Computed values

## BaV2O6 in #55
r2SCAN+rVV10 results
D_calc: 4.82 g/cm³
formation energy ΔEcp relative to the most competing phases: 54 meV/atom
cohesive energy (E_coh): 6.04 eV per atom

## Cd2In3Mo2S4 in #164
r2SCAN+rVV10 results
D_calc: 6.42 g/cm³
formation energy ΔEcp relative to the most competing phases: 62 meV/atom
cohesive energy (E_coh): 3.68 eV per atom
D(EF): 0.28 per eV per atom

## BSO4F in #146
r²SCAN results
modulus of rigidity: 20 GPa
Young's modulus: 49 GPa

## La2O2Te5 in #63
r²SCAN results
minimum plasma frequency over polarization directions: 0.06 eV
middle principal plasma frequency normalised by the highest: 0.99
solar absorptance αs (flat surface): 34 %
luminous transmittance in daylight (10 nm film): 73 %
−ε1/ε2 at 633 nm: 4.96
reflectance at 633 nm: 69 %

## Y2PtO5 in #12, (310) facet
GGA-PBEsol results
remark: may be polar
surface energy: 1.3 J/m^2

## perovskite LuCrO3
r2SCAN+U results
formation energy from the elements: -3.2 eV per atom

## SrCoTi2O6 in #31
r2SCAN+U results
modulus of rigidity: 98 GPa
Young's modulus: 245 GPa

## GaSiPN4 in #148
fully quasi-harmonic phonons in HSE06 (with r2SCAN's k-mesh correction) results
full-QHA orientation-averaged linear expansion coefficient αL at room temperature with the HSE06 hybrid functional: 1.4 ppm/°C

## CuAgAsP3 in #14
r2SCAN's bands fitted to HSE06's (with spin-orbit coupling) results
Eg used (HSE06+SOC): 1.00 eV

## zincblende AlSb, carriers: holes
a model fitted to full electron-phonon transport (PBEsol, on bands fitted to HSE06's, with spin-orbit coupling) results
optimised power factor S²σ for hole doping (directional mean, model calibrated on full matrix elements): 25 μW/(cm K²)

## MgBeBN in #194
r²SCAN results
lowest principal value of ρe-ph at room temperature from r2SCAN with any correction for spin-orbit interaction: 34.20 uOhm cm

## BiMnO(PO4) in P-1
r2SCAN+U results
mean atomic volume: 13 Å³ per atom
experiment: BiMnO(PO4) (P21/c): volume 13.35 Å³/atom (diffraction)